DFT results

formula  symmetry  system  theory  cell volume per atom [Å^3/atom]  expt.
B12Mo2Nb3  R-3m, No. 166  -  DFT-r2SCAN  9.2  -
HgPt2Te3  P-3m1, No. 164  -  r2SCAN+rVV10  24.7  -
MgPt  Pm-3m, No. 221  spin-unpolarized  r2SCAN+rVV10  15.2  -
ordered Hg0.25Cd0.5Zn0.25Se  I-42m, No. 121  -  DFT-r2SCAN  27.3  -
barium metavanadate (BaV2O6)  C2, No. 5  -  r2SCAN+U  19.5  -
dinickel trioxide (Ni2O3)  P2_1/m, No. 11  -  r2SCAN+U  10.1  -
GaP  R3m  -  DFT-r2SCAN  20.2  GaP (F-43m): volume 20.24 Å³/atom (diffraction)
Hf2N4NbTi  I-4m2, No. 119  -  DFT-r2SCAN  10.9  -
B6MoW2  Cmcm, No. 63  -  DFT-r2SCAN  9.5  -
BaBiKO7U  Ama2, No. 40  -  DFT-HSE06  15.8  -
YCuTe2  P3m1  -  DFT-HSE06  28.5  -
Ba3Mg2Cd4As6  I4/mmm  -  HSE06+D3  24.6  -
Li2HfPd2Ag  P4/mmm  -  DFT-r2SCAN  15.8  -
Cu2Nd14P6S7  P6_3/mmc, No. 194  -  DFT-r2SCAN  24.3  -
CdMnS2  P3m1, No. 156  -  DFT-r2SCAN  23.4  -
Mg3ZnSi3As6Se  R3  -  r2SCANh  23.1  -